Simulation summary

| compound | space group | system | method | remark | result | observed |
|---|---|---|---|---|---|---|
| Tl2HSCl | P4mm | - | r2SCAN | - | lowest zone-centre optic mode frequency (negative when imaginary) -179.8 cm^-1; average high-frequency dielectric constant 5.406 | - |
| KInCl3 | R3 | - | WC | - | volume 31.1 Å³ per atom | - |
| HfSc2Cu3Al6 | C2/m | - | optPBE-vdW | - | volume 16.5 Å³ per atom | - |
| B2 nickel monoaluminide | - | +2% uniaxial strain along [110] | HSE06 | - | volume 11.8 Å³ per atom | unstrained NiAl (Pm-3m): volume = 11.96 Å³/atom (diffraction) |
| BaLa2TiO6 | R3 | - | PBEsol | - | volume 15.7 Å³ per atom | - |
| HfZrCTe | P63mc | - | PET-MAD-S 1.6 (machine-learned potential) | - | elastic stiffness c44 104.6 GPa; Poisson's ratio (Hill) 0.210; longitudinal wave speed cL in a polycrystal 5.276 km/s; transverse elastic wave velocity in the polycrystal 3.198 km/s; elastic Debye temperature θD 403.1 K | - |
| In4NAs3 | P3m1 | at 3 GPa | GFN1-xTB (tight binding) | - | lowest zone-centre optic mode frequency (negative when imaginary) -30.75 cm^-1 | - |
| PbHg4S5 | Imm2 | - | evGW0@r²SCAN | - | computed Eg^dir 1.531 eV | - |
| ScIn2AlN4 | Cmmm | - | PBEsol | doubtful | average high-frequency dielectric constant 8.662; directionally averaged long-wavelength refractive index 2.943 | - |
| TaV2SiC4 | P3m1 | +1% biaxial strain in the (10-10) plane | r2SCAN | - | near-Fermi-level density of states (DOS, window half-width ≈ 0.2 eV) 0.589 states/eV per atom; E_strained − E_unstrained 2.800 meV atom⁻¹; average in-plane stress (tensile positive) 3.752 GPa | - |
| V5Pt | Cmmm | - | PBEsol | - | volume 13.2 Å³ per atom | - |
| Ta5Fe | P4/mmm | -2.4% biaxial strain in the (100) plane | mBEEF | - | near-Fermi-level density of states (DOS, window half-width ≈ 0.2 eV) 0.912 states/eV per atom; spin polarization P close to the Fermi level 8.02 %; maximum atom-resolved spin moment 1.577 μB | - |
| TaCo2B2 | I4/mmm | - | revTPSS | - | near-Fermi-level density of states (DOS, window half-width ≈ 0.2 eV) 0.544 states/eV per atom | - |
| In3Ga2Sb5 | R3m | - | PET-OMAD-S (machine-learned potential) | without LO-TO splitting | highest Γ-point phonon frequency 206 cm^-1 | - |
| BClBrI | P21/m | - | SCAN+rVV10 | - | me* 1.97 m0 | - |
| Ge7Sn | Cm | - | GFN1-xTB (tight binding) | - | near-Fermi-level density of states (DOS, window half-width ≈ 0.2 eV) 0.026 states/eV per atom | - |
| Mg2PtO4 | Imma | - | r2SCAN | - | computed Eg 1.54 eV | - |
| SiGe3 | R3m | +3% biaxial strain in the (0001) plane | Tersoff (force field) | - | lowest zone-centre optic mode frequency (negative when imaginary) 75.57 cm^-1 | - |
| CuCdScS3 | Cm | on the lattice of CuCdGaS3 | HSE06 | - | ⟨dNN⟩ 2.327 Å; mean Sc-site bond distance (CN = 4) 2.407 Å | - |
| Lu4S3O4 | Amm2 | on the lattice of Y4S3O4 | PBEsol | without LO-TO splitting | highest Γ-point phonon frequency 544 cm^-1 | - |
| NbSn2PtSe8 | P2/m | - | HSE12s | - | near-Fermi-level density of states (DOS, window half-width ≈ 0.4 eV) 0.230 states/eV per atom | - |
| MoIr2 | Cmcm | - | optB88-vdW | - | formation enthalpy -0.32 eV atom⁻¹ | - |
| BaSrAu4Ag2Zn4 | C2/m | at 3 GPa | r2SCAN | - | volume 20.5 Å³ per atom | - |
| Hf3SiO8 | Immm | - | r2SCAN | - | lowest zone-centre optic mode frequency (negative when imaginary) 58.09 cm^-1; average high-frequency dielectric constant 4.274; directionally averaged long-wavelength refractive index 2.067 | - |
| RhNiAl2 | Fm-3m | - | PET-OMAD-S (machine-learned potential) | - | lowest zone-centre optic mode frequency (negative when imaginary) 173.2 cm^-1 | - |
| SrPdSb | P-6m2 | - | LDA | - | lowest zone-centre optic mode frequency (negative when imaginary) 84.15 cm^-1 | - |
| AuPO4 | I-4 | - | MACE-MPA-0 (machine-learned potential) | - | lowest zone-centre optic mode frequency (negative when imaginary) 159.6 cm^-1 | - |
| CdBe2STe2 | C222 | - | HSE06 | - | computed Eg 0.84 eV | - |
| FePt5 | Cmmm | - | AM05 | - | magnetic moment 0.76 μB/atom | - |
| MgGeZn2SO3 | Pmm2 | - | LDA | doubtful | harmonic mean of the directional hole effective masses 0.929 m0 | - |
| Lu3Pd6AgAu2 | C2/m | - | PBEsol | - | near-Fermi-level density of states (DOS, window half-width ≈ 0.4 eV) 0.247 states/eV per atom; GH 62.26 GPa; E_Hill 164.4 GPa; maximum phonon frequency at Γ (simulation cell) 179.8 cm^-1; energy of mixing ΔE_mix (reference states: LuPd2Ag and LuPd2Au, both in space group P4/mmm) -0.954 meV atom⁻¹; Poisson's ratio (Hill) 0.320 | - |
| Sr2MgIn3 | Cm | - | r2SCAN | - | formation enthalpy -0.52 eV atom⁻¹ | - |